Formula; Space group; System; experimental value; Method; Remark; Result
rock-salt ScSb; -; -; -; GGA-PBEsol; -; "DOS within ~0.2 eV of EF 0.183 states/eV per atom; avg. Fermi velocity vF 6.911 10⁵ m/s; direction-averaged Drude plasma frequency 3.035 eV; direction-averaged ρλ 37.38 10⁻¹⁶ Ω m²"
zinc-blende CdSe; F-43m, cubic; (001) in-plane biaxial strain of +1%; "unstrained CdSe (zincblende, F-43m): hole mobility 10 cm²/(V s) (intrinsic); unstrained CdSe (β, F-43m): electron mobility 500 cm²/(V s) (single crystal, 300 K, largest measured, nearly pure)"; PBEsol on HSE06 bands+SOC; -; "300 K electron mobility averaged over x, y and z 750.9 cm²/(V s); electron mobility (strain-plane average, 300 K) 750.5 cm²/(V s); out-of-plane component of the electron mobility μn under in-plane strain (300 K) 751.7 cm²/(V s); 300 K hole mobility μp, avg. over crystal directions 55.02 cm²/(V s); average μh in the strain plane at 300 K 48.90 cm²/(V s); mobility of holes along the normal to the strained plane at T = 300 K 67.25 cm²/(V s)"
zinc-blende InSb; -; -; volume 33.98 Å³/atom (diffraction); DFT-LDA; -; atomic volume 33.3 Å^3/atom
lanthanum lithium germanide (LaLiGe); P6_3mc, hexagonal; -; -; GGA-PBEsol; -; bulk elastic modulus 56 GPa
moissanite-6H (SiC); -; -; density 3.21 g/cm³ (6H, calculated from cell, X-ray), a = 3.08, c = 15.07 Å (moissanite, 6 formula units per cell); GGA-PBEsol; -; "density 3.216 g/cm³; avg. NN distance rNN 1.886 Å; cell parameter a 3.081 Å; cell parameter along the c axis 15.12 Å; minimum nearest-neighbour distance for Si 1.885 Å"
WC-type NbN; -; (11-20) in-plane biaxial strain of -1%; unstrained NbN (δ, cubic, Fm-3m): band gap 0 eV (a metal, no gap); LDA (VWN); -; calculated band-gap energy 0.00 eV
C; Fd-3m; -0.8% uniaxial strain along [001]; unstrained C (diamond, Fd-3m): highest zone-centre phonon 1333 cm⁻¹ (single crystal, confocal micro-Raman); GFN1-xTB (tight binding); without LO-TO splitting; top zone-centre optical mode 1328 cm⁻¹
rock-salt CaSe; -; +2% strain applied along the [001] axis; unstrained CaSe (NaCl type, Fm-3m): band gap 3.85 eV (single crystal, 2 K, indirect, X conduction band to Gamma valence band); HSE06 hybrid DFT; -; calculated band-gap energy 2.98 eV
cadmium lead fluoride (Cd3PbF8); Pm-3m, cubic; -; -; GGA-PBE; -; bulk elastic modulus 86 GPa
Sc2PC2; I4/mmm, tetragonal; -; -; GGA-PBEsol; -; ΔHf -0.50 eV/atom
LiPt2; Fd-3m; -; -; GGA-PBEsol; -; bulk elastic modulus 155 GPa
ordered ZnS0.5Se0.5; P-6m2, hexagonal; -; -; rSCAN; doubtful: it includes the strain energy of another functional's geometry; ΔHf -0.56 eV/atom
BaHg; Pm-3m; -; -; PET-OMAD-S (machine-learned potential); -; bulk elastic modulus 27 GPa
TiTaAl2 intermetallic; I4/mmm, tetragonal; -; -; GGA-PBE; -; atomic volume 16.4 Å^3/atom
zinc-blende BeS; -; -; -; GGA-PBEsol; -; "directional harmonic mean hole mass ⟨1/mh*⟩⁻¹ 0.453 m_e; Voigt–Reuss–Hill shear modulus 66.22 GPa; Hill-averaged Young's modulus 162.0 GPa; elastic stiffness constant C11 160.6 GPa; elastic stiffness constant C12 65.96 GPa"
zirconium ruthenium carbide (Zr2RuC); P6_3/mmc, hexagonal; -; -; r2SCAN meta-GGA; -; "DOS within ~0.2 eV of EF 0.661 states/eV per atom; Voigt–Reuss–Hill shear modulus 80.74 GPa; Hill-averaged Young's modulus 211.2 GPa; elastic stiffness constant C11 301.6 GPa; elastic stiffness constant C12 94.46 GPa; elastic stiffness constant C13 132.4 GPa"